Calculated properties

Experimentally, Si0.5Ge0.5 (alloy, amorphous) has an optical gap of 1.43 eV (film, hydrogenated a-Si,Ge:H, about 50 at.% Ge, magnetron sputtered, Tauc plot). SiGe [Pm] was studied in PW91, where its calculated band gap Eg equals 0.52 eV.
A two-dimensional (2D) nanosheet of CaH₄CdO₄ [P2/m, no. 10] (2 layers) was studied in PBE+D3(BJ), where its calculated band gap Eg equals 2.76 eV.
As measured, bulk MgSb2O6 (P42/mnm) has a band gap of 4.05 eV (powder, UV-vis diffuse reflectance). The (100) surface plane of MgSb₂O₆ [P4₂/mnm, no. 136] (4.7 Å film) was studied in DFT (LDA), where its calculated band gap Eg equals 1.78 eV.
Within PW91, the (100) surface plane of Co₂Cu [I4/mmm, no. 139] (6.4 Å film) is found to have a calculated band gap Eg of 0.00 eV.
Measurements on bulk RuTe2 (phase not stated) find a band gap of 0.25 eV. Within HSE06@PBE, the (010) surface plane of marcasite-type RuTe₂ [Pnnm, no. 58] (6.4 Å film) is found to have a calculated band gap Eg of 0.34 eV.
Measurements on bulk MoP (P-6m2) find a band gap of 0 eV (a metal, no gap). Within DFT-PBE, the (112̄0) surface plane of MoP [P6̄m2, no. 187] (6.5 Å film) is found to have a calculated band gap Eg of 0.00 eV.
Within WC, the (110) surface plane of CsCl-type LiHg (11.5 Å film) is found to have a calculated band gap Eg of 0.00 eV.
Within GLLB-SC, SnF4 [I4/mmm] is found to have a calculated band gap Eg of 6.86 eV.
SnZnS₂ [R3m, no. 160] was studied in PBE0@PBE, where its calculated band gap Eg equals 2.18 eV.
The (100) surface plane of ordered Sn₀.₅Si₀.₅ [Pmma, no. 51] (4.2 Å film, hydrogen-capped) was studied in DFT-PBEsol, where its calculated band gap Eg equals 0.29 eV.
Within DFT-PBE, TaVO₅ [P1, no. 1] is found to have a calculated band gap Eg of 1.69 eV.
A (110) film of NiAl (about 12 Å thick, with Sn for the outermost Al) was studied in vdW-DF, where its calculated band gap Eg equals 0.00 eV.
The (101) surface plane of Bi₂O₂Se [I4/mmm, no. 139] (11.0 Å film) was studied in PBE0@PBE, where its calculated band gap Eg equals 2.81 eV.
When bulk Ge0.8Si0.2 (alloy, Fd-3m) is measured, the band gap is 0.86 eV (single crystal). The (001) surface plane of ordered Ge₀.₈Si₀.₂ [C2/m, no. 12] (5.5 Å film, hydrogen-capped) was studied in DFT (LDA), where its calculated band gap Eg equals 2.07 eV.
Experimentally, bulk Al (Fm-3m) has a band gap of 0 eV (a metal, no gap). The (0001) surface plane of dhcp Al (16.4 Å film) was studied in DFT-PBEsol, where its calculated band gap Eg equals 0.00 eV.
Within DFT-PBEsol, TiNbAl₄ [Amm2, no. 38] is found to have a calculated band gap Eg of 0.00 eV.
Within PW91, the (100) surface plane of La₂NiS₄ [I4/mmm, no. 139] (9.4 Å film) is found to have a calculated band gap Eg of 0.00 eV.
Within DFT-r2SCAN, the (110) surface plane of WMoN [I4₁md, no. 109] (4.5 Å film) is found to have a calculated band gap Eg of 0.00 eV.
Ge₂Sb₂Se₂Te₃ [Cm, no. 8] was studied in DFT (LDA) (remark: doubtful), where its calculated band gap Eg equals 0.17 eV.
Mo2Te3S [Cm] was studied in GLLB-SC, where its calculated band gap Eg equals 1.03 eV.
GaAl₃PSbAs₂ [Amm2, no. 38] was studied in PW91, where its calculated band gap Eg equals 0.64 eV.
Within DFT (LDA), the (010) surface plane of InAl₅ [C2/m, no. 12] (4.5 Å film) is found to have a calculated band gap Eg of 0.00 eV.
Within LAK, CdMgSSe [R3m, no. 160] is found to have a calculated band gap Eg of 2.49 eV.
Within DFT (LDA), the (110) surface plane of AuSn₄ [Ccce, no. 68] (8.5 Å film) is found to have a calculated band gap Eg of 0.00 eV.